Computed values

At the MACE-MPA-0 (machine-learned potential) level, tetragonal CuCo2Zr3 [P4/mmm, tetragonal] shows a lowest optical phonon frequency at Γ (imaginary shown as negative) of 46.35 cm⁻¹.

According to rev-vdW-DF2, monoclinic GaCl2 [Cm, monoclinic] (remark: doubtful: it relaxed to a cell whose proportions differ from the given one's by over 8%) has a hole eff. mass (directional harmonic avg.) of 0.948 m₀, a Hill-averaged shear modulus G_H of 3.12 GPa, a VRH Young's modulus of 8.76 GPa and a polycrystalline Poisson's ratio ν (Hill average) of 0.402.

At the MACE-MPA-0 (machine-learned potential) level, triclinic PdCo3Fe [P-1, triclinic] (P-1 order with 62% unlike pairs) shows a relative energy vs. Cm ordering of -5.494 meV per atom.

According to rev-vdW-DF2, AgCrP2S6 [P2/c] (remark: not the ground state) has a theoretical bandgap energy of 0.6 eV. In the lab, AgCrP2S6 (P2/c) shows an optical gap of 1.32 eV (300 K, absorption onset from transmission and reflection).

At the MACE-MPA-0 (machine-learned potential) level, rhombohedral Gd4Rb3CsS8 [R-3m, rhombohedral] shows a lowest optical phonon frequency at Γ (imaginary shown as negative) of 54.21 cm⁻¹.

According to DFT (r2SCAN), rhombohedral CuGeBiSe [R3m, rhombohedral] has a mean atomic volume of 26 Å^3/atom.

At the PET-OMat-S (machine-learned potential) level, hexagonal GaFe2C [P-6m2, hexagonal] shows a Hill-averaged shear modulus G_H of 77.78 GPa, a VRH Young's modulus of 201.7 GPa, a polycrystalline Poisson's ratio ν (Hill average) of 0.297, a longitudinal sound speed in the polycrystalline material of 5.989 km s⁻¹, a polycrystalline shear wave velocity of 3.221 km s⁻¹ and an elastic-constant Debye temperature T_D of 485.7 K.

According to PBEsol+D3(BJ), orthorhombic Zn4CdS2Se3 [Imm2, orthorhombic] (-2% biaxial strain in the (100) plane) has a mean atomic volume of 21 Å^3/atom.

According to DFT (r2SCAN), orthorhombic CuY2Ge6 [Amm2, orthorhombic] (-2% uniaxial strain along [010]) has a density of states within about 0.2 eV of the Fermi energy of 0.203 states/eV per atom, a ΔE vs. the undeformed cell of 3.679 meV per atom and a uniaxial stress (+ tensile, − compressive) of -3.017 GPa.

According to hybrid DFT (HSE06), cubic In2Si2O7 [Fd-3m, cubic] (+1% biaxial strain in the (001) plane) has a theoretical bandgap energy of 3.6 eV.

According to DFT (PBEsol), Ca4MgCdP2As2 [Cm] (-0.5% biaxial strain in the (001) plane) has a mean atomic volume of 24 Å^3/atom.

At the DFT-LDA level, tetragonal Cu3FeNb4 [P4/mmm, tetragonal] (remark: doubtful: it includes the strain energy of another functional's geometry) shows a heat of formation of 0.1 eV/atom.

At the MS1 level, hexagonal AgHF2 [P63/mmc, hexagonal] (+1.6% biaxial strain in the (0001) plane) shows an average electron effective mass of 0.58 m₀.

At the DFT (r2SCAN) level, hexagonal RuBaO3 [P63mc, hexagonal] (+1.5% biaxial strain in the (10-10) plane) shows a mean atomic volume of 15 Å^3/atom. As measured, unstrained RuBaO3 (R-3m) has a volume of 13.78 Å³/atom (diffraction).

At the PET-OMat-S (machine-learned potential) level, orthorhombic MoZr2Ge2Si4 [C222, orthorhombic] shows a mean atomic volume of 16 Å^3/atom.

According to hybrid DFT (HSE06), orthorhombic Ni2Fe2Mn3 [Imm2, orthorhombic] (at 20 GPa) (remark: doubtful: the run may have ended in a false, metastable or unconverged electronic or spin state) has a total magnetic moment per atom of 2.0 μB/atom.

At the rev-vdW-DF2 level, monoclinic RuSe4 [C2/m, monoclinic] (-1.5% biaxial strain in the (001) plane) shows a mean atomic volume of 21 Å^3/atom.

According to PBEsol+DMFT, trigonal CoIrRu [P3m1, trigonal] (at 4 GPa) has a largest long-lived d-shell local moment in the paramagnetic state of 0.620 μB, a maximum short-time (τ = 0) d-shell moment of 1.593 μB and a quasiparticle mass enhancement 1/Z of 1.677.

According to DFT (r2SCAN), orthorhombic Ga2In3PSb4 [Imm2, orthorhombic] has a lattice parameter along the a axis of 4.412 Å, a lattice parameter b of 4.426 Å, a unit-cell parameter c of 31.37 Å, a density ρ of 5.431 g/cm^3 and an average nearest-neighbor distance of 2.684 Å.

At the PET-OMat-S (machine-learned potential) level, V4PbC2As [P-6m2] shows a Hill-averaged shear modulus G_H of 87.39 GPa, a VRH Young's modulus of 218.5 GPa, an elastic tensor component C11 of 274.4 GPa, an elastic tensor component C12 of 94.84 GPa, an elastic tensor component C13 of 76.61 GPa and an elastic tensor component C33 of 267.0 GPa.

According to PET-OMat-S (machine-learned potential), tetragonal CaNa2SiSe4 [I-42m, tetragonal] has a mean atomic volume of 27 Å^3/atom.

According to DFT (PBEsol), tetragonal AlFeHf2 [P4/mmm, tetragonal] (spins parallel) (remark: doubtful) has a total magnetic moment per atom of 0.2 μB/atom.

At the r2SCAN+rVV10 level, rhombohedral AuYSTe [R-3m, rhombohedral] shows a mean atomic volume of 27 Å^3/atom.

At the SCAN level, hexagonal Ga2Mg2O5 [P63/mmc, hexagonal] shows a median of the optical transition energies of 9.959 eV.

According to SevenNet-l3i5 (machine-learned potential), rhombohedral Al2NiRu4Ta [R-3m, rhombohedral] has a Hill-averaged shear modulus G_H of 59.97 GPa, a VRH Young's modulus of 165.2 GPa, an elastic tensor component C11 of 321.9 GPa, an elastic tensor component C12 of 182.0 GPa, an elastic tensor component C13 of 169.0 GPa and an elastic tensor component C33 of 342.5 GPa.

According to DFT (r2SCAN), CaCuAsF [P4/nmm] (on the lattice of SrCuAsF) has an average nearest-neighbor distance of 2.439 Å and a mean distance between the calcium site and the 4 closest atoms of 2.418 Å.

At the DFT (r2SCAN) level, hexagonal PtCaO3 [P6322, hexagonal] shows a mean atomic volume of 14 Å^3/atom. Measurements on PtCaO3 (Cmcm) find a volume of 11.40 Å³/atom (diffraction).

At the rev-vdW-DF2 level, monoclinic PtNbS2Se2 [Pm, monoclinic] (at 4 GPa) shows a mean atomic volume of 19 Å^3/atom.

At the DFT (r2SCAN) level, HfFeGe [P63/mmc] shows a density ρ of 10.77 g/cm^3, an average nearest-neighbor distance of 2.580 Å, a lattice parameter along the a axis of 4.209 Å, a unit-cell parameter c of 6.169 Å and a mean distance between the hafnium site and the 14 closest atoms of 2.908 Å.

According to HISS, monoclinic Mo2WTe6 [C2/m, monoclinic] (-1.2% biaxial strain in the (001) plane) (remark: doubtful: the average over energy may be far from the value at the Fermi level itself, and can even change the other way) has a density of states within about 0.2 eV of the Fermi energy of 0.385 states/eV per atom.

According to MACE-MPA-0 (machine-learned potential), Cu5Hg2Al [I4/mmm] has a K_0 of 103 GPa.

At the OFR2 level, orthorhombic Cu3SbS4 [Amm2, orthorhombic] (Ima2 order) (remark: doubtful: it includes the strain energy of another functional's geometry) shows a relative energy vs. P-43m ordering of 41.25 meV per atom.